Computed values

[GGA-PBEsol] trigonal CSi3 (P3m1, no. 156): formation enthalpy = 0.3 eV atom⁻¹
[r²SCAN] SnSi7C8 (Pm), neutral Si vacancy (site 1 of 7), 32-atom cell: average outward movement of the atoms coordinating the defect site = 0.232 Å, displacement d_max of the most displaced host atom = 0.307 Å
[GGA-PBEsol] Sr2MgB2S6 (C2/m), N substituting for S (3-fold site), 1 in 18: length of lattice vector a = 10.78 Å, lattice parameter b = 6.335 Å, lattice parameter c = 7.369 Å, average nearest-neighbor distance at the doped site = 1.374 Å, volumetric strain based on volume per atom = -0.900 %
[LDA] monoclinic In2GaAlAs3N (Pm, no. 6): formation enthalpy = -0.3 eV atom⁻¹
[PBE+D3] monoclinic InGa2AlSb2As2 (Cm, no. 8) (remark: doubtful: it includes the strain energy of another functional's geometry): excess enthalpy over a mechanical mixture of Cm InGa2AlSb4 and Cm InGa2AlAs4 = 12.02 meV per atom
[RPBE] tetragonal tantalum disilicide (TaSi2) (I4/mmm, no. 139), (001)-oriented surface, film 16.3 angstroms in thickness: E_surf = 1.7 J/m2
[PET-OMat-S (machine-learned potential)] tetragonal Ta3Mo3N4 (P4mm, no. 99): average volume per atom = 12 A^3/atom
[GGA-PBEsol] orthorhombic TaNb5N6 (Pmm2, no. 25), point defect O_N (site 4 of 4), substitution level 1/12 (remark: doubtful): substitution energy = -0.9 eV
[PET-OMat-S (machine-learned potential)] hexagonal Laves phase Be2Fe (10-10), film 3.6 angstroms in thickness: E_surf = 2.8 J/m2
[HSEsol] marcasite-type iron diselenide (010) (Pnnm, no. 58), film 11.6 angstroms in thickness (remark: doubtful): VBM depth below vacuum = 5.5 eV
[HSE06] beta-PtI2 (P21/c), (010) surface, 12.8 Å film: electron affinity χ = 5.0 eV
[LAK] rhombohedral Y2Zn17 (R-3m, no. 166) (remark: doubtful: it includes the strain energy of another functional's geometry): formation enthalpy = -0.2 eV atom⁻¹; vs experimental value: formation enthalpy = -533 kJ/mol, or -0.291 eV/atom (298 K, Zn vapour pressure)
[GGA-PBE] orthorhombic HZO (HfZrO4) (Pmmn, no. 59): length of lattice vector a = 3.612 Å, lattice parameter b = 3.612 Å, lattice parameter c = 10.52 Å, density = 8.074 g/cc, mean NN distance = 2.076 Å, min. internuclear distance = 2.073 Å
[GGA-PBE] orthorhombic WMo (100) (Cmmm, no. 65), film 4.7 angstroms in thickness: E_vac − EF = 4.1 eV
[LAK] orthorhombic IrSbS (100) (Pmn2_1, no. 31), film 7.7 angstroms in thickness: VBM depth below vacuum = 5.0 eV
[GGA-PBE] Sn2Si3CGe4 (Cm): lowest optical phonon frequency at Γ (imaginary shown as negative) = 43.42 1/cm
[PBE+D3] KBr (R-3m), S substituting for Br, under -2.4% of biaxial strain in the (111) plane, 1 in 16 (remark: doubtful: it includes the strain energy of another functional's geometry): substitution energy = 3.3 eV
[GGA-PBEsol] ScTaInC (P-6m2): length of lattice vector a = 3.202 Å, lattice parameter c = 14.69 Å
[GGA-PBE] trigonal SnGe6C (P3m1, no. 156): density of electronic states g(E) within roughly 0.4 eV on either side of the Fermi level = 0.078 states/eV per atom
[GGA-PBEsol] orthorhombic antimony telluride (Sb2Te3) (Immm, no. 71): length of lattice vector a = 4.303 Å, lattice parameter b = 6.238 Å, lattice parameter c = 22.80 Å, density = 6.799 g/cc, mean NN distance = 3.068 Å, min. internuclear distance = 3.027 Å; vs experimental value: Sb2Te3 (trigonal, R-3m): density = 6.47 g/cm³
[PBE+D3(BJ)] trigonal TaMoSSe3 (P3m1, no. 156): formation enthalpy = -0.8 eV atom⁻¹
[LDA] orthorhombic copper germanium selenide (remark: doubtful: it includes the strain energy of another functional's geometry): formation enthalpy = -0.2 eV atom⁻¹; vs experimental value: formation enthalpy = -173.9 kJ/mol (298 K, EMF)
[PW91] hexagonal WMoS2Te2 (P-6m2, no. 187), point defect Cr_W, substitution level 1/4 (remark: doubtful): net spin magnetic moment per cell = 0.242 μB, highest spin magnetic moment among all atomic sites = 0.487 μB
[PW91] tetragonal NiAg (P4/mmm, no. 123) (remark: doubtful): density of electronic states g(E) within roughly 0.4 eV on either side of the Fermi level = 1.132 states/eV per atom, electron spin polarization in an energy window around EF = -44.90 %
[LDA] hexagonal Ge3Si (P6_3mc, no. 186): length of lattice vector a = 3.931 Å, lattice parameter c = 12.88 Å, density = 4.739 g/cc, mean NN distance = 2.393 Å, closest contact distance among atoms other than hydrogen = 2.379 Å
[PET-OMAD-S (machine-learned potential)] trigonal In3AsSb2 (P3m1, no. 156): average volume per atom = 32 A^3/atom
[WC] NbO2 (I41/a), neutral H interstitial, 24-atom cell, Nb-rich (remark: doubtful: it includes the strain energy of another functional's geometry): defect formation energy = 0.7 eV
[WC] rutile chromium dioxide (001), film 4.4 angstroms in thickness: net magnetic moment μ = 0.4 Bohr magnetons per atom
[GGA-PBEsol] orthorhombic TiGeSi (Fdd2, no. 43): average volume per atom = 15 A^3/atom
[r²SCAN+D3(BJ)] monoclinic Sn3GeS8 (P2/m, no. 10), nanosheet, 1L: mean NN distance = 2.499 Å, thickness d from the bottommost to the topmost atom = 3.020 Å, length of lattice vector a = 3.597 Å, lattice parameter b = 12.46 Å
[GGA-PBE] Li2Se (Immm), Zn substituting for Li, under +0.5% of biaxial strain in the (110) plane, 6.25% Zn (remark: doubtful): net spin magnetic moment per cell = 0.110 μB, highest spin magnetic moment among all atomic sites = 0.029 μB
[GGA-PBEsol] monoclinic Ge3Si3N8 (Cc, no. 9), vanadium atom occupying a Ge lattice site (site 2 of 3), substitution level 1/6: substitution energy = -0.6 eV